Calculated properties

Ge1 Sn1 in No. 194 | r2SCAN meta-GGA (remark: without LO-TO splitting) | highest Γ-point phonon frequency 134 1/cm
As2 Ga4 P1 Sb1 in No. 38, uniaxial strain ∥ [010]: -1% | PET-MAD-S 1.6 (machine-learned potential) | cell volume per atom 23.5 Å³/atom
antifluorite potassium hexachloroplatinate(IV) in No. 225 | PET-OMat-S (machine-learned potential) | formation energy -1.41 eV per atom [experimental value: formation enthalpy = -299.5 kcal/mol, or -1.443 eV/atom (298 K)]
wurtzite magnesium telluride, uniaxial strain ∥ [1-100]: +2% | DFT (PBEsol) | average strain perpendicular to the loading direction -0.712 %
CdSe (cadmium selenide) in No. 187 | PBE+D3(BJ) | ρ_calc 6.792 g/cm^3 | ⟨dNN⟩ 2.866 Å | unit-cell edge length a 3.917 Å | unit cell dimension c 3.521 Å | minimum nearest-neighbour distance for Cd 2.866 Å [experimental value: CdSe (cadmoselite (β), P63mc): density = 5.6 g/cm³]
AlN in Fm-3m, +2% uniaxial strain along [111], other dimensions held | MEAM (force field) (remark: without LO-TO splitting) | highest Γ-point phonon frequency 418 1/cm [experimental value: AlN (F-43m): highest zone-centre phonon = 646 cm⁻¹ (film, infrared spectroscopic ellipsometry)]
Ga1 In1 Se1 Te1 in No. 8 | TPSS (remark: doubtful: it includes the strain energy of another functional's geometry) | formation energy -0.31 eV per atom
Co1 La2 Mn1 Si2 in No. 115, (001)-plane biaxial strain: +2% | DFT (PBE) | net magnetic moment μ 0.08 μ_B/atom
Mg1 O2 Zn1 in No. 156 | RPBE | calculated Eg 1.76 eV [experimental value: Mg1 O2 Zn1 (alloy, P63mc): band gap = 4.5 eV (film)]
N8 Si3 Zr3 in No. 174 | MACE-MPA-0 (machine-learned potential) (remark: without LO-TO splitting) | highest Γ-point phonon frequency 766 1/cm
Ba2SrSn3O9 in P4/mmm | vdW-DF-cx (remark: doubtful: the gap is so narrow that the bands may be inverted) | directional harmonic mean hole mass ⟨1/mh*⟩⁻¹ 1.093 m_e
O9 Ta2 Zn4 in No. 165, (10-10)-plane biaxial strain: +3% | revPBE | calculated lowest direct bandgap 3.453 eV
Al3 As1 N1 P1 in No. 156, (0001)-plane biaxial strain: +1% | DFT (PBEsol) | cell volume per atom 17.9 Å³/atom
4H-silicon carbide in No. 186, (0001) biaxial strain, ε∥ = +2.4%, ε⊥ = 0 | GW (G0W0@PBE) | calculated Eg 2.91 eV [experimental value: unstrained SiC (4H, P63mc): band gap = 3.2 eV (300 K)]
Ge1 Nb1 Si3 V3 in No. 6, lattice parameters set to NbTi3Si3Ge values | DFT (PBEsol) | ⟨dNN⟩ 2.523 Å | average V-site bond length (12 nearest neighbors) 2.787 Å
Ta2WMoSi8 in Cmm2, -1% biaxial strain in the (100) plane | DFT (PBE) | d_max from Si to its first coordination shell 2.674 Å | relative change in the (100) interplanar spacing 0.312 %
C1 N4 Ta2 W3 in No. 38, uniaxial strain ∥ [001]: -0.5% | r2SCAN meta-GGA | density of states N(E) averaged over approximately EF ± 0.2 eV 0.321 states/eV per atom
Pt3PdGeSi3 in Pm, +1.5% biaxial strain in the (010) plane | DFT (PBE) | cell volume per atom 15.9 Å³/atom
S3 Sb2 Y4 in No. 215 | r2SCAN meta-GGA (remark: doubtful: the gap is so narrow that the bands may be inverted) | directional harmonic mean hole mass ⟨1/mh*⟩⁻¹ 0.140 m_e
Pt1 S1 Se3 V1 in No. 156, (0001)-plane biaxial strain: -4.5% | PBE+D3(BJ) | spin polarization near the Fermi level 37.24 % | maximum site-projected spin moment 1.112 Bohr magnetons | energy difference ΔE with respect to the unstrained lattice 34.07 meV/atom | mean biaxial stress (tension positive) -5.399 GPa
GaAs (gallium arsenide) in No. 166, lattice parameters set to GaP values | MACE-MPA-0 (machine-learned potential) | lowest optical phonon frequency at Γ (imaginary shown as negative) 37.84 1/cm
Co1 Mo2 S4 in No. 12, (010)-plane biaxial strain: -2.25% | DFT (PBE) | density of states N(E) averaged over approximately EF ± 0.2 eV 0.563 states/eV per atom | energy difference ΔE with respect to the unstrained lattice 13.07 meV/atom | mean biaxial stress (tension positive) -6.010 GPa
Sn1 Zr3 in No. 225, +4.5% [111] uniaxial strain, lateral dimensions fixed | r2SCAN meta-GGA | density of states N(E) averaged over approximately EF ± 0.2 eV 1.555 states/eV per atom | Fermi-surface average of vF 2.087 10⁵ m/s | energy difference ΔE with respect to the unstrained lattice 21.95 meV/atom | σ (uniaxial, tension positive) 6.695 GPa
K2Te (potassium telluride) in No. 225 | DFT-LDA | calculated Eg 2.16 eV
Hg2GeSe4 in I-4 | DFT (PBEsol) | cell volume per atom 26.1 Å³/atom [experimental value: volume = 25.93 Å³/atom (diffraction)]
Fe1 Ni1 O6 Ti2 in No. 146 | SevenNet-0 (machine-learned potential) (remark: without LO-TO splitting) | highest Γ-point phonon frequency 601 1/cm
Ge2 Sb1 Sc1 Te5 in No. 156 | HSE06 hybrid DFT | calculated lowest direct bandgap 0.670 eV
Pb3 S1 Se2 in No. 164 | optB86b-vdW | calculated lowest direct bandgap 0.359 eV
delta′-LiAl3 in No. 221 | CHGNet 0.3.0 (machine-learned potential) (remark: without LO-TO splitting) | highest Γ-point phonon frequency 325 1/cm
orthorhombic platinum silicide, (001)-plane biaxial strain: -1.2% | DFT (PBE) | density of states N(E) averaged over approximately EF ± 0.2 eV 0.254 states/eV per atom | energy difference ΔE with respect to the unstrained lattice 3.849 meV/atom | mean biaxial stress (tension positive) -3.145 GPa
Ge1 Mg2 O2 Se2 in No. 8, uniaxial strain ∥ [010]: -1.5% | DFT (PBEsol) | d_max from Mg to its first coordination shell 2.133 Å | average strain perpendicular to the loading direction 0.176 %
CdInGaSe4 in P222 | PBEsol+D3(BJ) | formation energy -0.51 eV per atom